First-principles data

LaOs3Si2 in P6/mmm (-1% uniaxial strain along [11-20]) was studied in PET-OMat-S (machine-learned potential), where its volume per atom equals 17.0 A^3/atom. Within GGA-PBE, tetragonal LaLuNb2O8 in I-4 is found to have a volume per atom of 13.3 A^3/atom. monoclinic CrPdOSe in Pm (+3% strain applied along the [100] axis) was studied in PET-OMat-S (machine-learned potential), where its volume per atom equals 16.2 A^3/atom. Experiment gives unstrained Li (P63/mmc) a volume of 21.34 Å³/atom (78 K, diffraction). hcp Li in P63/mmc (-2% uniaxial strain along [11-20]) was studied in r2SCAN+rVV10, where its volume per atom equals 20.9 A^3/atom. Experiment gives unstrained TiO2 (P42/mnm) a volume of 10.38 Å³/atom (diffraction). Within MACE-MPA-0 (machine-learned potential), rutile titanium(IV) oxide in P42/mnm (under biaxial strain of +2.25% in the (001) plane) is found to have a volume per atom of 11.0 A^3/atom. Within GGA-PBEsol, Y3Sc4GaN8 in Pmmm is found to have a volume per atom of 12.2 A^3/atom. Measurements on unstrained Cu2ZnSnSe4 (I-42m) find a volume of 22.93 Å³/atom (diffraction). stannite-type copper zinc tin selenide (under biaxial strain of +1% in the (100) plane) was studied in PET-MAD-S 1.6 (machine-learned potential), where its volume per atom equals 23.3 A^3/atom. Within GGA-PBEsol, orthorhombic WPtPd in Imm2 (under biaxial strain of -1.2% in the (001) plane) is found to have a volume per atom of 14.6 A^3/atom. trigonal MnCoSeTe in P3m1 (+0.5% strain applied along the [0001] axis) was studied in GGA-PBEsol, where its volume per atom equals 16.9 A^3/atom. AlB2-type NbB2 in P6/mmm was studied in AM05, where its volume per atom equals 9.1 A^3/atom. triclinic ordered ZrBr1.5Cl2.5 in P1 (under biaxial strain of +2% in the (001) plane) was studied in LDA, where its volume per atom equals 27.6 A^3/atom. Within GGA-PBEsol, In3PAs2 in I-4m2 is found to have a volume per atom of 27.2 A^3/atom. Experimentally, unstrained MgB2 (P6/mmm) has a volume of 9.68 Å³/atom (diffraction). Within PBE+D4, AlB2-type magnesium diboride in P6/mmm (+3% strain applied along the [1-100] axis) is found to have a volume per atom of 9.7 A^3/atom. tetragonal ordered GaP0.5Sb0.5 in P-4m2 was studied in PET-MAD-S 1.6+D3(BJ) (machine-learned potential), where its volume per atom equals 23.9 A^3/atom. Within PBE+D3(BJ), BiSbTe3 in R3m (R3m order with 50% unlike pairs) is found to have a volume per atom of 32.5 A^3/atom. As measured, GeO2 (P42/mnm) has a volume of 9.21 Å³/atom (diffraction). rutile germanium oxide was studied in GGA-PBEsol, where its volume per atom equals 9.4 A^3/atom.